r2SCAN predicts that LaPtSn2Si in I4mm has a min. optical phonon freq. at Γ (imag. as negative) of 67.49 cm-1.

r2SCAN+D3(BJ) gives zinc-blende CdS ([001] axis strained uniaxially by -2%) a V/N of 24.9 Å^3/atom. Measurements on unstrained CdS (F-43m) find a volume of 24.81 Å³/atom (diffraction).